Within r2SCAN+D3(BJ), GaBP2 (P-4m2, no. 115) is found to have a hole effective mass (harmonic mean over directions) of 0.244 m₀.

Experimentally, unstrained TiN (rock-salt (B1), Fm-3m) has a band gap of 0 eV (a metal, no gap). delta-TiN (+2% uniaxial strain along [111], other dimensions held) was studied in DFT (PBEsol), where its calculated bandgap energy equals 0.00 eV.

Experimentally, Al (Fm-3m) at ambient pressure has a Poisson's ratio of 0.34, a longitudinal speed of sound of 6.4 km/s (isotropic material), a transverse speed of sound of 3040 m/s (298 K, rolled) and a Debye temperature of 375 K. Experimentally, Al (face-centred cubic, Fm-3m) at ambient pressure has a C44 of 29 GPa (literature experiment). Within DFT (PBE), Al (Fm-3m, no. 225) (at 2.5 GPa) is found to have a stiffness matrix element C44 of 42.02 GPa, a Poisson's ratio νH in the Hill approximation of 0.317, a longitudinal sound velocity vl (polycrystalline) of 7.065 km/s, a S-wave velocity of the polycrystalline material of 3.657 km/s and a θD from the mean sound velocity of 483.8 K.

In experiments on unstrained GaP (F-43m), the volume is 20.24 Å³/atom (diffraction). Within PBE+D3(BJ), cubic GaP (-3% biaxial strain in the (111) plane) is found to have a volume of 19.3 Å3/atom.

Within DFT-LDA, NbCu2Al (Fm-3m, no. 225) is found to have a volume of 13.4 Å3/atom.

In experiments on Sr2NCl (R-3m), the volume is 22.81 Å³/atom (diffraction). Within PET-OMAD-S (machine-learned potential), Sr2NCl (R-3m) is found to have a volume of 22.3 Å3/atom.

Al2Ir (P4/mmm, no. 123) was studied in DFT (r2SCAN), where its mass density equals 8.053 g/cm^3, its average nearest-neighbor distance equals 2.548 Å, its lattice parameter a equals 4.260 Å, its c-axis length equals 2.797 Å and its ⟨d⟩ from the Al site to its 15 NNs equals 3.226 Å.

Within DFT-LDA, antiperovskite Sc3AlC (Pm-3m, no. 221) is found to have a calculated bandgap energy of 0.00 eV.

Measurements on ZrN (Fm-3m) find a volume of 11.99 Å³/atom (diffraction). rock salt ZrN was studied in DFT (r2SCAN), where its volume equals 12.1 Å3/atom.

InGa2P2As (P3m1) was studied in GW (G0W0@PBE), where its calculated bandgap energy equals 1.13 eV.

Within DFT (PBE), Rb3KBr4 (Pm-3m) is found to have a volume of 41.9 Å3/atom.

Within HSE06@PBE, Au2S (Pn-3m) (-1% biaxial strain in the (001) plane) is found to have a calculated bandgap energy of 2.57 eV.

Within DFT (PBEsol), fluorite-type BaCl2 (remark: without LO-TO splitting) is found to have an ω_max(Γ) of 165 cm-1.

Within DFT-LDA, Sr4Cl7F (P-43m) is found to have a max. Γ phonon freq. (computed cell) of 229.1 cm-1.

BeTe (F-43m, no. 216) (-2% uniaxial strain along [111]) was studied in mBJ, where its electron effective mass m* equals 0.40 m₀.

CuRu3Al2 (P-3m1, no. 164) was studied in PET-OMAD-S (machine-learned potential), where its volume equals 12.9 Å3/atom.

Within DFT (PBEsol), CaNi2Si2 (I4/mmm, no. 139) is found to have a compression modulus of 115 GPa.

Within DFT (PBEsol), white tin (Sn) (+2% biaxial strain in the (001) plane) is found to have a strain perpendicular to the (001) plane of -1.254 %.

When CdSe (P63mc) is measured, the band gap is 1.74 eV (300 K). wurtzite CdSe was studied in DFT (r2SCAN), where its calculated bandgap energy equals 1.08 eV.

Within DFT (r2SCAN), Nb3WAl2C2 (P3m1, no. 156) (remark: without LO-TO splitting) is found to have an ω_max(Γ) of 647 cm-1.

Within DFT (PBEsol), Rb3As (P63/mmc, no. 194) is found to have an isotropic shear modulus μ (Hill approximation) of 4.94 GPa, an E_Hill of 13.04 GPa, a stiffness matrix element C11 of 19.54 GPa, a stiffness matrix element C12 of 12.19 GPa, a stiffness matrix element C13 of 4.36 GPa and a stiffness matrix element C33 of 27.58 GPa.

Within DFT (PBE), B2AlN3 (P3m1, no. 156) is found to have a calculated bandgap energy of 2.99 eV.

Within PET-OMat-S (machine-learned potential), IrCuAl2 (P4/mmm, no. 123) is found to have a ΔHf of -0.57 eV atom⁻¹.

Experiment gives CaF2 (Fm-3m) a volume of 13.59 Å³/atom (diffraction). fluorite CaF2 was studied in DFT (PBE), where its volume equals 13.9 Å3/atom.

As measured, ScS (Fm-3m) has a = 5.192 Å (Guinier powder X-ray diffraction) and a density of 3.66 g/cm³ (x-ray). rock-salt ScS (Fm-3m) was studied in DFT (PBEsol), where its lattice parameter a equals 5.152 Å, its mass density equals 3.741 g/cm^3, its average nearest-neighbor distance equals 2.576 Å and its mean S–neighbor distance (6 nearest neighbors) equals 2.576 Å.

Ti2Ag (I4/mmm) (on the lattice of Ti2Cd) was studied in DFT (PBEsol), where its calculated bandgap energy equals 0.00 eV.

dhcp Au was studied in DFT (PBEsol) (remark: without LO-TO splitting), where its ω_max(Γ) equals 149 cm-1.

LiZn (Pmma, no. 51) was studied in PW91, where its calculated bandgap energy equals 0.00 eV.

Within PET-MAD-S 1.6 (machine-learned potential), TaVSi (P3m1) is found to have an isotropic shear modulus μ (Hill approximation) of 34.36 GPa, an E_Hill of 96.44 GPa, a stiffness matrix element C11 of 212.5 GPa, a stiffness matrix element C12 of 125.3 GPa, a stiffness matrix element C13 of 151.2 GPa and a stiffness matrix element C33 of 224.2 GPa.

When Zr (Im-3m) is measured, the volume is 23.72 Å³/atom (diffraction). Within AM05, omega-phase Zr is found to have a volume of 22.3 Å3/atom.

TaSi (Pm-3m) was studied in DFT (PBE), where its calculated bandgap energy equals 0.00 eV.

9R Li (R-3m) was studied in WC (remark: doubtful: it includes the strain energy of another functional's geometry), where its E − E_bcc equals -2.26 meV per atom.